α-tin was studied in GFN1-xTB (tight binding) (remark: without LO-TO splitting), where its highest zone-center phonon frequency equals 214 cm-1. Experimentally, Sn (alpha-Sn, diamond structure, Fd-3m) has a highest zone-centre phonon of 197 cm⁻¹ (film, Raman spectroscopy).

Within DFT (PBEsol), antifluorite lithium selenide (remark: without LO-TO splitting) is found to have a highest zone-center phonon frequency of 352 cm-1.

AlGaN2 (I-42d) was studied in PET-OMAD-S (machine-learned potential) (remark: without LO-TO splitting), where its highest zone-center phonon frequency equals 704 cm-1.

Within PET-OMAD-S (machine-learned potential), tetragonal ordered GaP0.5Sb0.5 (I-42d) (remark: without LO-TO splitting) is found to have a highest zone-center phonon frequency of 349 cm-1.

Within DFT (PBEsol), beta-brass (CuZn) (Pm-3m) (remark: without LO-TO splitting) is found to have a highest zone-center phonon frequency of 212 cm-1.

cubic Mo3Ag (Pm-3m) was studied in r2SCAN meta-GGA (remark: without LO-TO splitting), where its highest zone-center phonon frequency equals 237 cm-1.

Within MEAM (force field), α-Ti (P63/mmc) (-0.8% biaxial strain in the (0001) plane) (remark: without LO-TO splitting) is found to have a highest zone-center phonon frequency of 258 cm-1.

hexagonal lithium peroxide (P6_3/mmc) (P = 3 GPa) was studied in DFT (PBEsol) (remark: without LO-TO splitting), where its highest zone-center phonon frequency equals 835 cm-1. Experimentally, LiO (P63/mmc) at ambient pressure has a highest zone-centre phonon of 790 cm⁻¹ (powder, Raman).

cubic Hf3SiN4 (Pm-3m) was studied in DFT (PBEsol) (remark: without LO-TO splitting), where its highest zone-center phonon frequency equals 524 cm-1.

Within DFT (PBEsol), tetragonal ordered Sc0.5Ga0.5N (P-4m2) (remark: without LO-TO splitting) is found to have a highest zone-center phonon frequency of 642 cm-1.

Within PET-OMAD-S (machine-learned potential), D022 tantalum trialuminide (remark: without LO-TO splitting) is found to have a highest zone-center phonon frequency of 340 cm-1.

Within PBE+D3(BJ), cubic ZnTe (zinc telluride) (F-43m) (ε_biax = +1.6% in the (001) plane) (remark: without LO-TO splitting) is found to have a highest zone-center phonon frequency of 195 cm-1. In experiments on unstrained ZnTe (F-43m), the highest zone-centre phonon is 176.8 cm⁻¹ (inelastic neutron scattering at room temperature).